tetragonal HfZrN2O (space group I4mm, tetragonal) by B3PW91 => average volume per atom 17 Å³/atom
tetragonal Ba4Mg3Cu (space group P4/mmm, tetragonal) by r2SCAN+SOC => average volume per atom 39 Å³/atom
trigonal Mo2Ru3 (space group P3m1, trigonal), -0.75% uniaxial strain along [0001] by DFT-PBEsol => average volume per atom 14 Å³/atom
hexagonal Co7Pd (space group P-6m2, hexagonal), -0.5% biaxial strain in the (10-10) plane by MACE-MPA-0 (machine-learned potential) => average volume per atom 11 Å³/atom
tetragonal LiGaSe2 (space group P-4m2, tetragonal) by PBEsol+D3(BJ) => average volume per atom 22 Å³/atom [experiment: LiGaSe2 (Pna21): volume 22.98 Å³/atom (diffraction)]
trigonal TaNbVN3 (space group P3m1, trigonal) by hybrid DFT (HSE06) => average volume per atom 10 Å³/atom
tetragonal ordered Ga0.2Al0.8Sb0.4As0.6 (space group I-4m2, tetragonal) by MACE-MPA-0 (machine-learned potential) => average volume per atom 26 Å³/atom
hexagonal Ti4InN2S (space group P-6m2, hexagonal), -1.2% biaxial strain in the (11-20) plane by DFT (r2SCAN) => average volume per atom 13 Å³/atom
monoclinic ordered In0.5Al0.5P0.5Sb0.5 (space group P2_1/m, monoclinic) by DFT (r2SCAN) => average volume per atom 23 Å³/atom
orthorhombic Ag2SiSeTe2 (space group Cmc2_1, orthorhombic), -0.8% biaxial strain in the (100) plane by DFT-PBEsol => average volume per atom 27 Å³/atom
rhombohedral CaReF6 (space group R-3, rhombohedral), -0.8% uniaxial strain along [0001] by DFT-PBEsol (remark: doubtful: the cell may not be fully relaxed) => average volume per atom 18 Å³/atom
BiTeSe3 (space group P21/m), at 1 GPa by DFT-PBEsol => average volume per atom 29 Å³/atom
tetragonal BaSr2ZnSb2O (space group I4mm, tetragonal) by MACE-MPA-0 (machine-learned potential) => average volume per atom 33 Å³/atom
rhombohedral Pt2Pb5 (space group R-3m, rhombohedral) by r2SCAN+rVV10 => average volume per atom 26 Å³/atom
tetragonal Sc2TeN (space group P4/mmm, tetragonal) by rSCAN => average volume per atom 19 Å³/atom
face-centered cubic Ru, -0.5% biaxial strain in the (111) plane by DFT (LDA) => average volume per atom 13 Å³/atom [experiment: unstrained Ru (P63/mmc): volume 13.57 Å³/atom (diffraction)]